- rhombohedral Zn2ScSbO6 (R3, rhombohedral): r2SCANh static dielectric constant κ 17
- monoclinic Ba3Ge2As4 (P2_1/c, monoclinic): r2SCAN+rVV10 static dielectric constant κ 19
- tetragonal ordered Mg0.5Cd0.5Ga2S4 (P-4, tetragonal): r2SCANh static dielectric constant κ 8
- tetragonal WMo2O6 (P4_2/mnm, tetragonal): r2SCAN+U, with PBEsol+U's ε∞ static dielectric constant κ 18
- chalcopyrite MgSnP2: HSEsol static dielectric constant κ 10
- hexagonal KSnAs (P6_3mc, hexagonal): r2SCAN static dielectric constant κ 11
- rhombohedral Al3VO6 (R3, rhombohedral): r2SCAN+U, with HSE06's ε∞ static dielectric constant κ 12
- orthorhombic Y3SbO7 (Cmcm, orthorhombic): r2SCAN static dielectric constant κ 25
- scheelite-type YAsO4: r2SCAN static dielectric constant κ 12
- monoclinic AgFeMo2O8 (P2/c, monoclinic): r2SCAN+U, with HSE06's ε∞ static dielectric constant κ 17
- monoclinic ZrV2O6 (Cm, monoclinic): r2SCAN+U, with HSE06's ε∞ static dielectric constant κ 28
- orthorhombic BaAu2GeSe4 (I222, orthorhombic): r2SCAN+rVV10 static dielectric constant κ 13
- trigonal CdSnTeO6 (P312, trigonal): HSEsol static dielectric constant κ 10
- MgHfO3 (R-3): PBE0 static dielectric constant κ 14
- tetragonal BiGa2S4 (P4/nnc, tetragonal): r2SCAN static dielectric constant κ 15
- monoclinic Mg3Nb2O8 (C2/c, monoclinic): r2SCAN+U static dielectric constant κ 15
- cubic ordered In1.5Ga0.5O3 (Ia-3, cubic): r2SCAN static dielectric constant κ 11
- monoclinic BeSnAsP (Cc, monoclinic): r2SCANh static dielectric constant κ 12
- hexagonal Ca5V3O13 (P6_3/m, hexagonal): r2SCAN, with HSE06's ε∞ static dielectric constant κ 10
- rhombohedral BiScO3 (R3c, rhombohedral): r2SCAN static dielectric constant κ 35
- tetragonal NdZnSbO (P4/nmm, tetragonal): HSEsol static dielectric constant κ 22
- YSc3O6 (P21/m): r2SCANh static dielectric constant κ 19
- Zr5Ti7O24 (Pc): r2SCANh static dielectric constant κ 40
- rock-salt BaO (Fm-3m): r2SCANh static dielectric constant κ 52; vs measured: static permittivity = 34 (at 248 and 333 K, 600 MHz)
- Ruddlesden-Popper SrSm2Al2O7: r2SCAN static dielectric constant κ 19; vs measured: SrSm2Al2O7 (alloy, I4/mmm): static permittivity = 21.3 (microwave dielectric measurement)
- tetragonal Na2SnF6 (P4_2/mnm, tetragonal): r2SCAN0 static dielectric constant κ 4
- monoclinic Mg2CoNb2O8 (C2/c, monoclinic): r2SCAN+U, with HSE06's ε∞ static dielectric constant κ 16
- trigonal Ba4Ta2O9 (P-3c1, trigonal): r2SCAN static dielectric constant κ 20
- monoclinic ZrWO4 (P2/c, monoclinic): r2SCAN+U, with HSE06's ε∞ static dielectric constant κ 22
- orthorhombic LaBiAl2O6 (Imm2, orthorhombic): r2SCAN static dielectric constant κ 55
- orthorhombic La2TiO5: HSE06 static dielectric constant κ 26
- Li3Zn2SbO6 (C2/m): r2SCANh static dielectric constant κ 18